{"compound": "B3P2Sb", "space_group": "Imm2", "system": "+2.4% uniaxial strain along [100]", "method": "PBEsol", "maximum first-shell bond length around boron [Å]": 2.210, "average Poisson strain [%]": -0.314}
{"compound": "Cr2GaC", "space_group": "R3m", "method": "PBEsol", "cell volume per atom [Å^3/atom]": 10.7}
{"compound": "LuNaO2", "space_group": "R3m", "method": "WC", "theoretical E_gap [eV]": 3.29}
{"compound": "Cl2CuK", "space_group": "R-3m", "system": "+1% biaxial strain in the (0001) plane", "method": "B1WC", "theoretical E_gap [eV]": 4.79}
{"compound": "RhNiAs", "space_group": "F-43m", "method": "HSE06", "theoretical E_gap [eV]": 0.00}
{"compound": "CaIrSn", "space_group": "P4/nmm", "system": "at 3 GPa", "method": "r²SCAN+SOC", "cell volume per atom [Å^3/atom]": 22.2}
{"compound": "ZrCuGaSn", "space_group": "P-1", "method": "r2SCAN", "theoretical E_gap [eV]": 0.00}
{"compound": "OTl", "space_group": "I4/mmm", "method": "r2SCAN", "density ρ [g/cm^3]": 9.025, "mean nearest-neighbour (NN) spacing [Å]": 2.294, "unit-cell parameter a [Å]": 4.062, "unit-cell parameter c [Å]": 9.832, "average of the 4 shortest interatomic distances from the Tl site [Å]": 2.294}
{"compound": "rock-salt CTi", "method": "LDA", "remark": "without LO-TO splitting", "highest phonon wavenumber at q = 0 (without LO–TO splitting) [cm^-1]": 554}
{"compound": "Zr2Fe2Al", "space_group": "Immm", "system": "-1.5% uniaxial strain along [100]", "method": "HSE12", "lowest ω_opt(Γ) (< 0 if imaginary) [cm^-1]": 134.9}
{"compound": "CdCsLiSe2", "space_group": "I-4m2", "system": "on the lattice of CsLiCdS2", "method": "DSH", "theoretical E_gap [eV]": 3.47}
{"compound": "Al2Be2NP5Si2", "space_group": "P1", "system": "-2.4% uniaxial strain along [100]", "method": "r2SCAN", "cell volume per atom [Å^3/atom]": 15.8}
{"compound": "B2 AlRu", "method": "r2SCAN", "unit-cell parameter a [Å]": 2.982, "density ρ [g/cm^3]": 8.017, "mean nearest-neighbour (NN) spacing [Å]": 2.583, "min. Al–1NN distance [Å]": 2.583, "maximum first-shell bond length around aluminum [Å]": 2.583, "measured": "a = 2.992 Å (diffraction), density = 7.87 g/cm³ (CsCl type (B2), theoretical density)"}
{"compound": "AsSe3Tl3", "space_group": "R3m", "system": "at 1.5 GPa", "method": "HSE06", "remark": "without LO-TO splitting", "highest phonon wavenumber at q = 0 (without LO–TO splitting) [cm^-1]": 252}
{"compound": "SnSi2", "space_group": "I-4m2", "system": "+2% biaxial strain in the (001) plane", "method": "LDA", "remark": "doubtful: the gap is so narrow that the bands may be crossed or inverted", "theoretical smallest valence-to-conduction band gap at the same k-point [eV]": 0.238}
{"compound": "Al2Ca3Te6", "space_group": "R3", "system": "-1% biaxial strain in the (0001) plane", "method": "PET-OMAD-S (machine-learned potential)", "cell volume per atom [Å^3/atom]": 36.1}
{"compound": "S5TeTi2W", "space_group": "P3m1", "method": "PBEsol", "density of states N(E) averaged over approximately EF ± 0.2 eV [states/eV per atom]": 0.626, "maximum spin magnetic moment on a single atom [μB]": 0.000}
{"compound": "rutile O2Sn", "system": "+1% biaxial strain in the (100) plane", "method": "rigid-ion Morse (force field)", "cell volume per atom [Å^3/atom]": 12.1, "measured": "unstrained O2Sn (P42/mnm): volume = 11.97 Å³/atom (diffraction)"}
{"compound": "HfO4Ti", "space_group": "P2_1/m", "method": "DD-r²SCANH", "theoretical E_gap [eV]": 4.76, "measured": "HfO4Ti (orthorhombic, Pbcn): optical gap = 3.42 eV (film, annealed, indirect allowed transition, XPS Hf:Ti 0.38:0.62, optical absorption)"}
{"compound": "Al2N4ScY", "space_group": "R3m", "method": "SevenNet-0 (machine-learned potential)", "cell volume per atom [Å^3/atom]": 10.9}
{"compound": "LiPSr", "space_group": "P-6m2", "method": "MS2", "cell volume per atom [Å^3/atom]": 22.4}
{"compound": "AgGaP2SSe5", "space_group": "P1", "method": "r²SCAN+D3(BJ)-ATM+SOC", "theoretical E_gap [eV]": 0.93}
{"compound": "V2NiPt2Pd", "space_group": "Pmm2", "method": "r2SCAN", "cell volume per atom [Å^3/atom]": 13.6}
{"compound": "CoWMo6", "space_group": "C2/m", "method": "EAM (force field)", "remark": "not the ground state", "ΘD (elastic) [K]": 426.1}
{"compound": "Cu2SrZn2Zr", "space_group": "P-3m1", "method": "PET-OMAD-S (machine-learned potential)", "cell volume per atom [Å^3/atom]": 19.3}
{"compound": "BO4Sb", "space_group": "F-43m", "method": "WC", "theoretical smallest valence-to-conduction band gap at the same k-point [eV]": 1.529}
{"compound": "AcLi2NaP2", "space_group": "P-3m1", "system": "-4.5% biaxial strain in the (0001) plane, other dimensions held", "method": "PBEsol", "remark": "without LO-TO splitting", "highest phonon wavenumber at q = 0 (without LO–TO splitting) [cm^-1]": 443}
{"compound": "Cs2S3TeY2", "space_group": "P3m1", "method": "HSE06", "theoretical smallest valence-to-conduction band gap at the same k-point [eV]": 2.479}
{"compound": "PtTi2W", "space_group": "P4/mmm", "method": "EAM (force field)", "lowest ω_opt(Γ) (< 0 if imaginary) [cm^-1]": 66.22}
{"compound": "CrCuTe4", "space_group": "P2/m", "system": "-1.5% biaxial strain in the (100) plane", "method": "r²SCAN+rVV10", "density of states N(E) averaged over approximately EF ± 0.2 eV [states/eV per atom]": 0.322, "spin polarisation near the Fermi level [%]": -24.32, "maximum spin magnetic moment on a single atom [μB]": 3.082, "E_strained − E_unstrained [meV/atom]": 3.619, "avg. in-plane stress (+ = tension) [GPa]": -1.431}
{"compound": "CsCdTlCl6", "space_group": "P312", "method": "HSE06", "theoretical E_gap [eV]": 3.46}
{"compound": "Al2As3In2Sb", "space_group": "P-4m2", "method": "PET-OMat-S (machine-learned potential)", "elastic stiffness coefficient c44 [GPa]": 33.22, "Voigt-Reuss-Hill Poisson ratio ν_VRH": 0.286, "HV (empirical estimate) [GPa]": 3.974, "aggregate compressional wave velocity VP [km s⁻¹]": 4.331, "polycrystalline shear wave velocity [km s⁻¹]": 2.370, "ΘD (elastic) [K]": 259.4}